{"formula": "β-Ga2O3", "case": "interstitial Ti atom, in the lowest form on its migration path", "xc": "HSE", "remark": "a rival form or path lies close; not checked against measurements", "minimum eigenvalue of the elastic dipole tensor P(q = +4), electron chemical potential at the VBM (positive for a defect that expands the host) [eV]": 1.2, "intermediate principal component of the defect elastic dipole in charge state +4, Fermi energy at the valence-band maximum, positive for a defect that expands the host [eV]": 19.6, "highest elastic dipole principal value for the defect with charge +4, Fermi level at the top of the valence band (expansion positive) [eV]": 28.8}
{"formula": "a-InGaZnO4 (cooling rate 270 K/ps)", "case": "O atom (bonded to 2 In, 1 Ga and 1 Zn at 1.83 to 2.27 Å), defect-free, quenched sample 6", "xc": "LAK on r2SCAN geometries", "remark": "such values missed their lab check; a learned potential made the glass", "¹⁷O quadrupole coupling constant (C_Q) [MHz]": -1.50}
{"formula": "NiSi(010) slab with one C atom substituted at the Si site 5.0 Å below its Ni/Si-terminated surface", "case": "axes b < a < c", "xc": "RPBE on rescaled rev-vdW-DF2 geometries", "remark": "the same calculation in rev-vdW-DF2 missed its lab check on pure metals", "substitutional incorporation energy (C supplied by gaseous CH4 minus 2 H2, displaced Si going to crystalline Si) [eV]": 4.52}
{"formula": "polar orthorhombic (Pca21) ZrO2 with La on 12.5% of the cation sites and compensating vacancies on 3.12% of the O sites, with the dopants filling adjacent cation planes in turn, normal to the polar phase's a axis", "case": "stress-free, Zr28La4O62 cell", "xc": "r²SCAN", "remark": "not checked against measurements; a more distorted form of the stress-free polar phase is lower", "direction-averaged optical permittivity": 4.93}
{"formula": "amorphous Ga-Zn mixed oxide with a molar Ga-to-Zn ratio of 1:5", "case": "Zn atom (neighbours O at 1.91, 1.96, 2.01 and 2.17 Å; nearest metal Zn at 2.94 Å; 3.06 Å from the defect) at interstitial H (charge 0; as H on metal; nearest metals Zn at 1.7 Å, Zn at 1.8 Å, Zn at 3.1 Å, Zn at 3.3 Å and Ga at 3.3 Å)", "xc": "r²SCAN", "remark": "a learned potential made the glass; the structure isn't a minimum in HSE06; this form is never the stable one in HSE06", "l = 0 component of the spin population in the atom's PAW augmentation sphere [electrons]": -0.001, "p spin population ρ_p inside the atom's PAW sphere [electrons]": -0.001, "on-site d spin population (PAW sphere) [electrons]": 0.005}
{"formula": "gaseous PH2(OEt)⁺", "case": "doublet, cation of: ethoxyphosphine", "xc": "ωB97X-D3(BJ)", "center–ligand internuclear distance R(P–H) [Å]": 1.404, "P–O separation [Å]": 1.546, "H–P–H angle [deg]": 110, "smallest H–P–O bond angle [deg]": 106, "θ_max(H–P–O) [deg]": 112}
{"formula": "cymene adsorbed on Ru(0001)", "case": "cymene: p-cymene", "xc": "optB88-vdW//rev-vdW-DF2", "remark": "the same calculation in rev-vdW-DF2 missed its lab check", "E_ads (negative if bound) [eV]": -2.52, "formation energy (reference species: CH4(g), H2(g)) [eV]": 6.02}
{"formula": "gas-phase dissociative ionization e⁻ + SiMe(NC4H8) → Si(NC4H8) + CH3⁺ + 2 e⁻", "case": "ligand: pyrrolidino", "xc": "CCSD(T)//ωB97X-D3(BJ)", "remark": "not checked against measurements", "thermochemical threshold at 0 K [eV]": 12.88}
{"formula": "CO adsorbed on bare θ-TaN(0001), ending in Ta", "case": "coverage 1.12 per nm², intact", "xc": "RPA@PBEsol//r2SCAN+rVV10", "remark": "not checked against measurements; the surface is metastable, as it has a lower form", "adsorption energy E_ads (negative = exothermic) [eV]": -2.41}
{"formula": "aqueous Si–Si hydrolysis of the silicon model cluster Si(OH)3–SiH3", "case": "6 further explicit waters, in pure water, associative path", "xc": "PBE0-D3(BJ)/SMD//B3LYP-D4", "remark": "this method missed its lab check", "activation free energy at 25 °C (largest rise from the reactants or any earlier minimum) [kJ/mol]": 83.8, "log10(k_Eyring/s⁻¹) per bond at 25 °C in pure water": -1.9}
{"formula": "anatase TiO2 with 2 Sc for Ti and 2 interstitial H in 8 formula units", "case": "lowest arrangement found, stress-free, space group P-1", "xc": "r2SCAN+rVV10", "remark": "not checked against measurements", "ECoN(Sc)": 5.9, "maximum deviation of scandium from its ideal crystallographic position [Å]": 0.10, "maximum deviation of oxygen from its ideal crystallographic position [Å]": 0.51, "⟨H–X⟩ bond length [Å]": 0.977, "shortest H–ligand distance [Å]": 0.977, "ECoN(H)": 1}
{"formula": "defect complex V_O + 2 F near the heterointerface of an amorphous Al2O3 film on amorphous InGaZnO4", "case": "5.1 Å into the amorphous Al2O3 from interface 2", "xc": "HISS", "remark": "one site in one model; not checked against measurements", "binding energy against dissociation into 2 free F atoms (positive = bound), with charge 0 conserved [eV]": 11.32}
{"formula": "Si3N4 on Si(111)", "case": "N atom (bonded to 1 H at 1.02 Å and 3 Si at 1.82 to 1.88 Å; 5.2 Å into the amorphous Si3N4 from the interface) in a stack", "xc": "HSE", "remark": "one small model of the interface", "IAO partial charge on N in the ground state [e]": -0.91}
{"formula": "interstitial H at the coincidence interface of Al-terminated θ-CuAl2(001) with O-terminated α-quartz SiO2(0001)", "case": "most stable site, one solute atom per 1.08 nm², matched at 3:5 surface cells, rotated by 15°, SiO2 strained by 3.5% and -0.4%", "xc": "r²SCAN", "remark": "an idealized interface, with no sites tried inside the SiO2; the partner has distorted", "solute-to-nearest-Al distance for the H solute [Å]": 1.71, "H solute Voronoi volume [Å3]": 14.6}
{"formula": "intermediate formed en route from Rh(CH2CHCH2)(CO)2 and SiH4 to Rh(SiH3)(CO)2 and CH3CHCH2 in the gas phase", "case": "singlet, whose only reacting bonds are the old Rh-C and the new Rh-Si", "xc": "PBE0-D3(BJ)//ωB97X-D3(BJ)", "remark": "not checked against measurements", "enthalpy at 298 K with respect to the infinitely separated reactants [kJ/mol]": -18.6}
{"formula": "a-Zn2SiO4", "case": "reaction Si-O + H2O → Si-OH + H-O of one molecule with one Si-O bond, at one 1.6 Å bond picked for a low transition state, with the attacked Si bonded to 4 O, and the leaving O to 1 Si and 1 Zn at an angle of 109° to the bond", "xc": "PBE0-D3(BJ) on r2SCAN+rVV10 geometries", "remark": "the same calculation in r2SCAN+rVV10 missed its lab check on reaction energies; a learned potential made the glass; other bonds change too; the search is unsure in glasses with a metal", "Δ_rE relative to the infinitely separated molecule and glass, negative if exoergic [eV]": -0.62}
{"formula": "IrSi(201) surface", "sg": "Pnma, no. 62", "case": "outer planes as cut: Ir/IrSi/IrSi/Ir at depths of 0.0/0.2/1.2/1.5 Å, axes: 5.6 × 3.3 × 6.3 Å", "xc": "r2SCAN+rVV10//rev-vdW-DF2", "remark": "not checked against measurements", "vacuum work function [eV]": 4.66, "measured": "IrSi (Pnma): work function 5.08 eV (photoemission in UHV)"}
{"formula": "GeO2 film on the Ge(001) substrate in model 2", "case": "O atom (bonded to 3 Ge at 1.85 to 1.95 Å; 1.9 Å from the defect's centre; 1.0 Å into the Ge from the interface) at a Ge dangling bond (backed by two O and one Ge) (charge +1; 0.2 Å into the amorphous GeO2 from the interface) in a stack", "xc": "HSE06 ΔSCF", "remark": "atoms' shifts narrowly missed their lab check; one small model of the interface", "ΔE_B(O 1s) relative to the same atom in the defect-free system [eV]": 1.56}
{"formula": "the reaction Mo(EtCp)* → Mo(cyclo[C(CHCH3)CHCHCHCH])* + H* on Mo(110)", "xc": "optB88-vdW//rev-vdW-DF2", "remark": "the same calculation in rev-vdW-DF2 missed its lab check", "forward barrier E_a,fwd, referenced to the adsorbed reactant [eV]": 0.33}
{"formula": "Si-terminated fluorite CoSi2(111) under a thin melt-quenched Ta layer", "case": "layer of 26 atoms per nm², mean of 2 samples, cut with its top layer 0.77 Å above the next (Co) layer, 147 Å² surface cell", "xc": "r²SCAN", "remark": "a learned potential made the layer", "mean Co-Ta nearest-neighbour distance for bonds between added atoms and the substrate [Å]": 2.89, "mean Si-Ta nearest-neighbour distance for bonds between added atoms and the substrate [Å]": 2.72}
{"formula": "interstitial F in amorphous In-Ga-Zn oxide (In:Ga:Zn = 2:1:3)", "case": "at a site where it rests at charge -1 as a fluoride ion, with F bonded to Zn at 2.00 Å, Zn at 2.23 Å, Fermi level at the conduction band minimum, against ½F2", "xc": "r²SCAN", "remark": "a learned potential made the glass; not checked against measurements; one site in one model", "charged-state formation energy (q = -1) [eV]": -2.97}
{"formula": "amorphous SiBCN (hydrogen content 8 at.%, cell composition Si28B24N54C8H10)", "case": "reaction B-N + H2O → B-OH + H-N of one molecule with one B-N bond, at one 1.43 Å bond picked as typical, with the attacked B bonded to 3 N, and the leaving N to 3 B at angles of 111° and 123° to the bond", "xc": "r2SCAN+rVV10", "remark": "this method missed its lab check on reaction energies; the glass is a bond-switching model; this glass's gap and easiest reactions may be those of defects; the attacked bond doesn't fully break", "change in Gibbs free energy on reaction at 1 bar per gaseous species and 25 °C [eV]": 0.82, "change in Gibbs free energy on reaction at 1 bar per gaseous species and 400 °C [eV]": 1.46, "change in Gibbs free energy on reaction at 1 bar per gaseous species and 900 °C [eV]": 2.28}
{"formula": "gas-phase ligand exchange CuI + SiH3N(CH3)2 → Cu(N(CH3)2) + SiH3I", "xc": "collision-limit rate theory on ωB97M-V//ωB97X-D3(BJ)", "remark": "not checked against measurements; no saddle was found, and the real rate may be far lower; the pair may be trapped as a complex", "log10 of an upper limit on the reaction probability per collision at 100 °C in the high-pressure limit": -23.2, "log10 of an upper limit on the reaction probability per collision at 200 °C in the high-pressure limit": -18.2, "log10 of an upper limit on the reaction probability per collision at 300 °C in the high-pressure limit": -15.0, "log10 of an upper limit on the reaction probability per collision at 400 °C in the high-pressure limit": -12.7}
{"formula": "Ge", "sg": "Fd-3m, no. 227", "case": "twin lamella three spacings thick on (111), both faces together", "xc": "r²SCAN", "excess volume per unit fault area, ΔV/A [Å]": 0.022}
{"formula": "NW", "sg": "Pm-3m, no. 221", "case": "interstitial H (H_i) diffusion, no tunneling", "xc": "r2SCAN+rVV10 + harmonic transition-state theory on rescaled r2SCAN geometries and vibrations", "remark": "not checked against measurements", "log₁₀ D (D in m²/s) at 100 °C": -30.0, "log₁₀ D (D in m²/s) at 400 °C": -19.0, "log₁₀ D (D in m²/s) at 800 °C": -13.9, "activation energy for diffusion from the Arrhenius slope at 400 °C [eV]": 1.83, "log10 of the diffusion pre-exponential factor D_0 (m²/s) at 400 °C": -5.3}
{"formula": "TiCl4* on rutile SnO2(110) fluorinated with 4.7 on-top and 4.7 bridging F per nm²", "case": "coverage 0.78 per nm², intact", "xc": "RPBE-D3//r2SCAN+rVV10", "remark": "not checked against measurements; the gap nearly closes, so it's sensitive to the cell and method; depends on the slab's thickness", "adsorption energy E_ads (negative = exothermic) [eV]": -0.14}
{"formula": "AlRh", "sg": "Pm-3m, no. 221", "case": "free-standing 1.46 nm diameter [100] nanowire, 38 atoms per repeat, as Al19Rh19", "xc": "r²SCAN", "electronic density of states at the Fermi energy, N(E_F) [states/(eV atom)]": 0.206}
{"formula": "bare (110) face of RuAl", "case": "surface Al atom (bonded to 6 Ru and 4 Al, and to Cl of the adsorbate; level with the adsorbate-free surface's top heavy atom) beside reacted AlMe2Cl (split into C2H6Al (on Ru) and Cl (on Al and Ru)), coverage 1.00 per nm²", "xc": "r2SCAN ΔSCF on r2SCAN+rVV10 geometries", "remark": "its lab check passed, but had no case like this; other products may be lower", "Al 2p3/2 relative binding energy (substrate line set to zero) [eV]": 0.79, "initial-state term of ΔE_B(Al 2p3/2) relative to the substrate line [eV]": 0.85, "Al 2p3/2 XPS shift due to final-state effects, measured from the substrate's own peak [eV]": -0.06}
{"formula": "HCOOH on dried a-SiO2, free OH density 1.4 × 10¹⁴ cm⁻², with strained, exposed Si", "case": "coverage 0.69 per nm², intact", "xc": "HSE06-D3//r2SCAN+rVV10", "remark": "the same calculation in r2SCAN+rVV10 missed its lab check; one small patch, and a learned potential made the glass; the surface is metastable, as it has a lower form; at best metastable, as a reacted form is lower in r2SCAN+rVV10", "adsorption energy E_ads (negative = exothermic) [eV]": -0.95}
{"formula": "ordered Hf0.5Zr0.5O2", "sg": "P-1, no. 2", "case": "Ti dopant on a Hf site, an ordered alloy", "xc": "DD-RSH-CAM", "remark": "this method missed its lab check on levels", "PL band width W(300 K) for hole capture by the -1 state [eV]": 0.72}
{"formula": "H2O(ads) on clean Ni(111)", "case": "coverage 1.20 per nm², intact", "xc": "vdW-DF2", "shortest bond from adsorbate O to surface Ni [Å]": 2.26}
{"formula": "aqueous conversion of [Fe(C6H4O2)(OH)(H2O)3] (distorted octahedral, sextet, ligand bound by 2 phenolic O) to [Fe(C6H4O2)(OH)(H2O)2] (trigonal bipyramidal, sextet, ligand bound by 2 phenolic O)", "case": "balanced by liquid water; ligand, in any protonation state: catecholate", "xc": "PBE0-D3(BJ)/SMD//B3LYP-D4 with no outer waters", "remark": "not checked against measurements", "standard Gibbs energy difference (products − reactants) at 25 °C [kJ/mol]": -5.0}